When BSi₂As (I4̄2d) is calculated with r2SCAN meta-GGA, the single-crystal elastic constant C33 is 208.9 GPa, the single-crystal elastic constant C44 is 114.8 GPa, the ν_H is 0.172, the empirically predicted hardness H_V is 14.48 GPa, the aggregate compressional wave velocity V_P is 8.162 km/s and the S-wave velocity of the polycrystalline material is 5.139 km/s.

We ran r2SCAN meta-GGA on Rb₂Na₂HgP₂ (R3̄m) (remark: doubtful) and found that its hole effective mass m_h* harmonically averaged over directions is 1.223 m₀.

We ran DFT-LDA on ordered In₀.₂₅Ga₀.₅Al₀.₂₅Sb (P3m1) and found that its formation enthalpy is -0.1 eV atom⁻¹.

We ran MS0 on rhombohedral Ni₃C and found that its computed band gap is 0.0 eV.

When TiSiO4 (Cmmm) (at 20 GPa) is calculated with PBE0, the computed band gap is 3.5 eV.

When rock-salt ScS (Fm3̄m) (+1.2% uniaxial strain along [110]) is calculated with HSE06 hybrid DFT, the density of states within about 0.2 eV of the Fermi energy is 0.420 states/eV per atom, the mean Fermi speed is 9.085 10⁵ m/s, the E(ε) − E(0) is 1.000 meV atom⁻¹ and the uniaxial stress σ (positive in tension) is 1.423 GPa.

When ordered In₀.₅Ga₀.₅S₀.₅Se₀.₅ (R3m) (-3% biaxial strain in the (0001) plane) is calculated with PET-OMat-S+D3(BJ) (machine-learned potential), the volume per atom is 24 Å^3/atom.

We ran HSE06 hybrid DFT on Ta₂WTiC₄ (Cmmm) (remark: doubtful: it includes the strain energy of another functional's geometry) and found that its formation enthalpy is -0.6 eV atom⁻¹.

We ran r²SCAN+D3(BJ) on ordered In₀.₂₅Ga₀.₇₅Te₀.₇₅S₀.₂₅ (P3m1) and found that its unit-cell edge length a is 4.027 Å, its c is 16.79 Å, its ρ is 5.205 g/cm³, its avg. NN distance r_NN is 2.567 Å, its shortest In–X distance (X in the first shell) is 2.560 Å and its longest In–neighbour distance in the first coordination sphere is 2.615 Å.

When YBiO₃ (R3̄) is calculated with r2SCAN meta-GGA, the volume per atom is 15 Å^3/atom.

When Cu₂GeS₃ (Imm2) is calculated with vdW-DF (remark: doubtful: it includes the strain energy of another functional's geometry), the formation enthalpy is -0.3 eV atom⁻¹. In experiments on Cu2GeS3 (Cc), the formation enthalpy is -214 kJ/mol (by electromotive force measurements).

When Nb₃Ru (Pm3̄n) is calculated with DFT (PBEsol), the formation enthalpy is -0.2 eV atom⁻¹.